First-principles data

Q: What does r2SCAN meta-GGA give for TiPd2Sn (Fm-3m) (on the lattice of TiNi2Sn)?
A: The density of states within about 0.2 eV of the Fermi energy is 0.519 states/eV per atom and the Fermi velocity averaged over the Fermi surface is 3.917 10⁵ m/s.

Q: What does PET-OMAD-S (machine-learned potential) give for BaMg3S4 (Pm-3m)?
A: The formation enthalpy is -1.31 eV per atom.

Q: What does DFT (PBEsol) give for rock-salt TiC?
A: The V/N is 9.9 Å3/atom.
In experiments on it, the volume is 10.13 Å³/atom (diffraction).

Task: estimate the DFT (PBEsol) result for TiAgNiAl (P4mm).
Answer: lowest zone-centre optic mode frequency (negative when imaginary) 106.5 cm-1

Q: What does PET-OMat-S (machine-learned potential) give for Ti2InC MAX phase (-1% biaxial strain in the (0001) plane)?
A: The V/N is 15.0 Å3/atom.

Q: What does PET-MAD-S 1.6 (machine-learned potential) give for InAlN2 (P3m1)?
A: The Tr(κL)/3 at 300 K is 63.42 W/m-K, the lattice thermal conductivity κ⊥ (normal to c) at 300 K is 77.24 W/m-K, the lattice thermal conductivity κL along c at 300 K is 35.77 W/m-K and the mean κ_lat of the monoisotopic crystal at T = 300 K is 63.81 W/m-K.

Q: What does PET-OMat-S+D3(BJ) (machine-learned potential) give for Al4As3P (P-43m)?
A: The formation enthalpy is -0.45 eV per atom.

Q: What does DFT (PBEsol) give for Ta3Ru2Ga (P4/mmm)?
A: The lowest zone-centre optic mode frequency (negative when imaginary) is 64.82 cm-1, the ρab (phonon-limited, 300 K) is 41.91 μΩ-cm, the 300 K lattice-scattering resistivity along c is 87.43 μΩ-cm, the electron-phonon interaction constant lambda is 0.847 and the mean free path of electrons at 300 K is 3.667 nm.